PBE+D3(BJ) run on Sn3S4Se2 (Cm), -0.75% isotropic strain within the (001) plane finished: volume = 23.4 Å³/atom
DFT (PBEsol) run on Ag2ZnSnO4 (P-3m1) finished: volume = 13.8 Å³/atom
DFT (PBE) run on PtIn2 (Fm-3m) finished: volume = 22.9 Å³/atom [measured: volume = 21.37 Å³/atom (diffraction)]
Stillinger-Weber (force field) run on Cd2SeTe (P3m1) finished: volume = 30.7 Å³/atom
PBE+D3(BJ) run on Mg3H4Se5 (P-3m1), under 2 GPa pressure finished: volume = 16.9 Å³/atom
PBE+U run on Eu3Sm2Sb3 (P63/mcm) finished: volume = 32.5 Å³/atom
PBE+U run on Ca2CoAs2O8 (C2/m) finished: volume = 14.6 Å³/atom
SCAN run on TiCu (P-6m2) finished: volume = 14.0 Å³/atom [measured: TiCu (P4/mmm): volume = 14.08 Å³/atom (diffraction)]
DFT (PBEsol) run on Ga2NP (P3m1) finished: volume = 15.5 Å³/atom
DFT-LDA run on SiGe3C4 (P-43m), +1.5% isotropic strain within the (111) plane finished: volume = 11.6 Å³/atom
DFT-LDA run on Y2Se3 (R-3m) finished: volume = 26.5 Å³/atom
vdW-DF-cx run on Mg4SSe3 (Pm), uniaxial strain ε = -1.2% along [001] finished: volume = 26.0 Å³/atom
DFT-LDA run on orthorhombic NiGe (Pnma), uniaxial strain ε = -1% along [010] finished: volume = 12.6 Å³/atom [measured: unstrained NiGe (Pnma): volume = 13.40 Å³/atom (diffraction)]
DFT-LDA run on SnZnO2 (P4/nmm) finished: volume = 14.2 Å³/atom
DFT (PBEsol) run on Sr2BiH (P4/mmm) finished: volume = 30.4 Å³/atom
DFT (PBE) run on TaNbN2 (Pmm2), +1% isotropic strain within the (010) plane finished: volume = 11.1 Å³/atom